DFT results

We ran PET-OMat-S (machine-learned potential) on C6 Hf1 Ta5 in P-3m1 and found that its bulk modulus K is 298 GPa.
Experimentally, VN (B1, Fm-3m) has a bulk modulus of 268 GPa (film on MgO substrate). When delta-VN is calculated with PET-OMat-S (machine-learned potential), the bulk modulus K is 283 GPa.
We ran PBEsol on TiAu2 in I4/mmm (+1.6% biaxial strain in the (001) plane) and found that its lowest ω_opt(Γ) (< 0 if imaginary) is 113.8 cm^-1.
When C3 Nb2 Ta1 in C2/m (Immm atomic arrangement) is calculated with PBE, the mean atomic volume is 11.3 A^3/atom.
We ran PBE on Cl6 V1 Zr1 in Fm-3m (remark: not the ground state) and found that its lowest ω_opt(Γ) (< 0 if imaginary) is -62.38 cm^-1.
We ran PBEsol0 on Li2 Nb1 O6 Ta1 in R-3 (-2.4% (0001) biaxial strain) and found that its computed band-gap energy is 5.06 eV.
Experimentally, N1 Zr1 (Fm-3m) has a volume of 11.99 Å³/atom (diffraction). When N1 Zr1 in P6_3/mmc is calculated with PET-MAD-S 1.6 (machine-learned potential), the mean atomic volume is 12.0 A^3/atom.
When YNi2B2C in I4/mmm (+2% biaxial strain in the (001) plane) is calculated with PBE, the out-of-plane strain ε_⊥ for the (001) orientation is -2.256 %.